C7H6ClNO4S (P-1): theory against experiment

Volume: calculated: r2SCAN+rVV10 10.66 Å³/atom; rVV10 10.81 Å³/atom; PET-OMat-S+D3(BJ) (machine-learned potential) 10.86 Å³/atom | experiment: 11.39 Å³/atom (298 K, diffraction)